- cubic trilithium antimonide (110), 4.6 Å thick film: GGA-PBEsol conduction band minimum below the vacuum level 2.94 eV; vs expt.: Li3Sb (hexagonal, P63/mmc): electron affinity 2.9 eV (n-type)
- CdI2-type nickel ditelluride: GGA-PBE unit-cell edge length a 3.889 Å, c-axis lattice parameter 5.305 Å; vs expt.: a = 3.869, c = 5.308 Å (melonite, cadmium iodide type)
- manganese monogermanide (No. 198): GGA-PBE max. atomic spin moment ms 2.168 μ_B; vs expt.: ordered moment 1.81 μB (B20, for Mn, neutron powder diffraction)
- HfTiSi4 (010) (No. 38), 3.6 Å thick film: GGA-PBE N(E) within ~0.2 eV of EF 0.909 states/eV per atom
- ditantalum pentoxide (No. 10), N-for-O substitution (N_O) (site 1 of 3), 1 out of 20: GGA-PBEsol net μ_spin per cell 1 μ_B, max. atomic spin moment ms 0.748 μ_B
- diiron trioxide (0001) (No. 167), 4.4 Å thick film: GGA-PBE (remark: doubtful) N(E) within ~0.2 eV of EF 0.752 states/eV per atom, spin polarization P close to the Fermi level 31.39 %, max. atomic spin moment ms 2.524 μ_B
- ZnSnBr6 (No. 146): PBE+D3(BJ) mean atomic volume 29.4 Å^3/atom
- magnesium silver antimonide (No. 119), Se-for-Sb substitution (Se_Sb), (001)-oriented, in-plane biaxial strain of +1.2%, 1 of 8 sites doped: GGA-PBEsol N(E) within ~0.4 eV of EF 0.183 states/eV per atom
- PtNiGeSi (100) (No. 31), 7.1 Å thick film: SevenNet-0 (machine-learned potential) surface energy σ 0.97 J/m^2
- Ga3P2As (Imm2), (010) surface, 11.7 Å film: LDA conduction band minimum below the vacuum level 4.47 eV
- beta-cesium trichlorochromate(II): PBEsol+U (remark: not the ground state) magnetic moment 0.80 μB per atom
- WMoTe4 (No. 51), sheet, 1 ML: rev-vdW-DF2 mean nearest-neighbour distance 2.730 Å, separation of the outermost nuclei along the surface normal 3.635 Å, unit-cell edge length a 3.532 Å, lattice parameter b 6.119 Å
- HfTiN2 (No. 59), neutral antisite Hf on the Ti sublattice (Hf_Ti), supercell of 32 atoms: r²SCAN mean outward NN displacement Δr around the defect 0.015 Å, largest displacement of a host atom 0.042 Å
- metallic silver, substitutional Ba (Ba_Ag), Ba doping level: 12.5%: TPSS (remark: doubtful: the average over energy may be far from the value at the Fermi level itself, and can even change the other way) N(E) within ~0.4 eV of EF 0.318 states/eV per atom
- Al10As2Sb3P5 (No. 6): mBJ mh* (harmonic average over directions) 0.356 m0
- TaNbN2 (Imm2), neutral N interstitial, 32-atom cell: GGA-PBE largest displacement of a host atom 0.635 Å